First-principles data

Compound	Space group	Case	Method	Remark	Result	measured
MgBe$_4$Te$_5$	Cmc2$_1$	-	derived from a search for surface states (r²SCAN+rVV10)	may differ on a face or cut of like energy	semilocal E$_g$(surface)/E$_g$(bulk) 96 %	-
Na$_2$ZnH$_2$Te	Pnma	-	r²SCAN+rVV10	-	computed band-gap energy 2.31 eV	-
NaBaCuSe2	Fddd	(013) surface	r2SCAN	-	E$_{vac}$ − E$_{VBM}$ 3.80 eV	-
delafossite AuAlO$_2$	R-3m	-	G0W0 with spin-orbit coupling	-	computed band-gap energy 1.69 eV	-
NaSr2Si2PN6	P21/c	-	PBEsol	-	E$_f$ -1.08 eV per atom	-
CaTe	P63/mmc	-	r²SCAN+rVV10	-	E$_f$ -1.91 eV per atom	CaTe (NaCl type, Fm-3m): formation enthalpy -65 kcal/mol, or -1.41 eV/atom (298 K)
Ga$_{27}$AsN$_{26}$	I-4m2	-	r2SCAN	-	E$_f$ -0.59 eV per atom	-
Cs2CaZnCl6	Fm-3m	-	r²SCAN+rVV10	-	average volume per atom 27.5 A^3/atom	-
CsPt$_2$Te$_3$	P-3m1	-	r²SCAN+rVV10	-	ρ 7.55 g cm⁻³; energy relative to competing phases 11 meV atom⁻¹; energy of cohesion 4.09 eV per atom	-
CrMnB$_3$	Cmcm	-	r2SCAN	-	average volume per atom 9.6 A^3/atom	-
InBO$_3$	P-62c	-	G0W0 with spin-orbit coupling	-	computed band-gap energy 5.24 eV	InBO3 (R-3c): band gap 5.4 eV (powder)
Y2BiO2	I4/mmm	-	r2SCAN	-	ρ 6.89 g cm⁻³; energy relative to competing phases -62 meV atom⁻¹; energy of cohesion 6.18 eV per atom; density of states at the Fermi energy 0.12 per eV per atom	-
AgTaMoS$_4$	P2/m	-	r²SCAN+rVV10	-	net magnetic moment μ 0.00 μB per atom	-
MgCd2TeSe2	Cmc21	(010) surface	r²SCAN+rVV10	-	E$_{vac}$ − E$_{VBM}$ 6.06 eV	-
Li$_3$Sb(OH)$_6$Cl$_2$ (01-15)	R-3m	-	r²SCAN+rVV10	-	γ$_{surf}$ 0.41 J/m2	-
PdHf$_4$Zr$_3$O$_{16}$	P1	-	r2SCAN	-	E$_f$ -3.32 eV per atom	-
Ac5Rh2O12	C2/m	neutral O vacancy	r2SCAN	-	M$_{tot}$(with vacancy) − M$_{tot}$(pristine) -2.01 Bohr magnetons	-
ordered PtIn$_{0.75}$Ga$_{0.25}$	Pmm2	-	LDA	-	E$_f$ -0.52 eV per atom	-
chalcopyrite TlCuS$_2$ (1 0 2)	-	-	the study of adsorption in HSE06 (starting from r²SCAN's structures)	-	E$_{ads}$(H) from HSE06 -0.27 eV	-
Na$_7$TlCl$_8$	R-3m	-	the study of doping limits (r²SCAN+rVV10, against HSE06's band edges)	-	depth of the n-type pinning level below the bottom of the conduction band 0.65 eV; p-type pinning energy relative to the VBM 0.85 eV	-
Pb$_2$HfO$_6$	P2/c	-	r2SCAN	-	bulk modulus B$_0$ 149 GPa	-
CuAl(PO4)F	P-1	-	HSE06	-	computed band-gap energy 4.16 eV	-
SiO2	Ibam	-	r2SCAN	-	particle elongation (Gibbs–Wulff construction) 1.04; flatness of the minimum-surface-energy crystal shape 1.25; largest {hkl} Wulff area fraction 32 %; mean surface energy of the equilibrium morphology 1.71 J/m2; nanoparticle formation energy (size 5 nm) -2.831 eV per atom	SiO2 (amorphous): mean surface energy 0.26 J/m² (296 K, total surface energy (enthalpy), heat of solution)
Y2Mg11	I-43m	-	a learned potential, on a structure that the potential relaxed and DFT didn't	-	equilibrium volume V$_0$ from ML force field relaxation only (no DFT relaxation) 24.42 A^3/atom; ΔE$_f$ with both energy and relaxation from an ML potential instead of DFT 0.005 eV per atom; ML-potential decomposition energy (negative if stable, structure relaxed by the potential and not by DFT) 60 meV atom⁻¹	-
Tl$_2$Si$_3$O$_7$	P-42$_1$m	-	r2SCAN	-	ε$_∞$ 3.39; frequency of the softest optical mode at the Brillouin-zone center 20 cm^-1; wavenumber of the highest vibrational mode at the Brillouin zone center with TO–LO splitting 1138 cm^-1	-
NbS$_2$ (1 0 0)	I4/m	-	PBEsol	-	γ$_{surf}$ 0.26 J/m2	-
LaCu$_6$Ti$_4$Ru$_4$O$_{24}$	Pmm2	-	r2SCAN	the magnetic order is undecided	maximum on-site magnetic moment 1.07 Bohr magnetons; saturation magnetization 0.14 T; absolute spin polarisation at the Fermi level 100 %	-
Ca$_6$Bi$_2$S$_9$	Cmcm	-	r²SCAN+rVV10	-	bulk modulus B$_0$ 63 GPa	-
DyFeSi	P4/nmm	-	r2SCAN	-	shear modulus 50 GPa; Young's modulus E 127 GPa	-
Ga3AlSbAs3	P3m1	-	r²SCAN+rVV10	-	ρ 5.04 g cm⁻³; energy relative to competing phases 49 meV atom⁻¹; energy of cohesion 3.48 eV per atom	-
Li$_2$SiSe$_3$	Cmc2$_1$	-	r²SCAN+rVV10	-	computed band-gap energy 2.68 eV	-
TmAgSe$_2$	P-42$_1$m	-	HSE06	4f levels left out	computed lowest direct bandgap 1.86 eV	-